Calculated properties

Within HSE, PbVF6 (P-1) is found to have a calculated least direct gap of 3.11 eV and a calculated band gap with spin-orbit coupling of 2.94 eV.

UMo2O8 (Pban, #50) was studied in HSE, where its calculated least direct gap equals 1.36 eV.

Within HSE, Ba6Bi2SbP (P2_1/c, #14) is found to have a calculated least direct gap of 1.14 eV, a calculated band gap with spin-orbit coupling of 0.90 eV and a calculated least direct gap with spin-orbit coupling of 0.90 eV.

Ac2ONF (P3m1) was studied in HSE, where its calculated least direct gap equals 3.44 eV, its calculated band gap with spin-orbit coupling equals 2.67 eV and its calculated least direct gap with spin-orbit coupling equals 3.42 eV.

Within HSE, Er3GaS6 (Cmc21) (remark: 4f levels left out) is found to have a calculated least direct gap of 3.10 eV. Experiment gives Er3GaS6 (Cmc21) a band gap of 3.08 eV (powder, optical absorption edge).

Within HSE, AgCrMo2O8 (P-3m1, #164) is found to have a calculated least direct gap of 4.06 eV.

Within HSE, Fr2MnCl5 (I4mm, #107) is found to have a calculated least direct gap of 2.32 eV and a calculated band gap with spin-orbit coupling of 2.02 eV.

Within r²SCAN, Rb3KMg2H8 (P-3m1, #164) is found to have a calculated least direct gap of 4.61 eV.

Within HSE, Cs2NaInBr4 (P2/m, #10) is found to have a calculated least direct gap of 3.68 eV and a calculated band gap with spin-orbit coupling of 3.43 eV.

Rb2NaPuO4 (P2/m) was studied in HSE, where its calculated least direct gap equals 3.08 eV.

RaMn(AsO4)2 (C2/m, #12) was studied in HSE, where its calculated least direct gap equals 3.63 eV and its calculated band gap with spin-orbit coupling equals 3.60 eV.

Within HSE, CeMgPa2O8 (I-4m2, #119) is found to have a calculated least direct gap of 3.67 eV, a calculated band gap with spin-orbit coupling of 3.59 eV and a calculated least direct gap with spin-orbit coupling of 3.59 eV.

Ba2YV3O11 (P2_1/c, #14) was studied in HSE, where its calculated least direct gap equals 5.07 eV and its calculated band gap with spin-orbit coupling equals 5.07 eV.

RbPbMnCl5 (C2/c, #15) was studied in HSE, where its calculated least direct gap equals 4.71 eV and its calculated band gap with spin-orbit coupling equals 4.00 eV.

Within r2SCAN+rVV10, Rb6GeBr8 (R-3) is found to have a calculated least direct gap of 4.02 eV.

Within r2SCAN+rVV10, CuAsTeSe (R3m, #160) is found to have a calculated least direct gap of 0.51 eV and a calculated band gap with spin-orbit coupling of 0.26 eV.

Within HSE, NaTlIn2Cl4 (P2/m, #10) is found to have a calculated least direct gap of 1.95 eV, a calculated band gap with spin-orbit coupling of 1.82 eV and a calculated least direct gap with spin-orbit coupling of 1.88 eV.

RbGeNbS5 (P-1, #2) was studied in HSE, where its calculated least direct gap equals 1.54 eV and its calculated band gap with spin-orbit coupling equals 1.53 eV.

Within HSE, SrNiF4 (I4/mcm, #140) is found to have a calculated least direct gap of 5.03 eV.

Ga2HfBr4Cl2 (C2/m) was studied in r2SCAN+rVV10, where its calculated least direct gap equals 3.14 eV and its calculated band gap with spin-orbit coupling equals 2.91 eV.

Fr2PaCl6 (P-3m1, #164) was studied in r2SCAN+rVV10, where its calculated least direct gap equals 1.29 eV and its calculated band gap with spin-orbit coupling equals 1.06 eV.

Within HSE, TlSbH2Cl8 (P-1, #2) is found to have a calculated least direct gap of 3.22 eV, a calculated band gap with spin-orbit coupling of 3.18 eV and a calculated least direct gap with spin-orbit coupling of 3.22 eV.

KNbMoO6 (P3) was studied in r²SCAN, where its calculated least direct gap equals 3.68 eV.

Within r2SCAN+rVV10, TlCeZnSe3 (Cmcm, #63) is found to have a calculated least direct gap of 1.00 eV and a calculated band gap with spin-orbit coupling of 0.93 eV.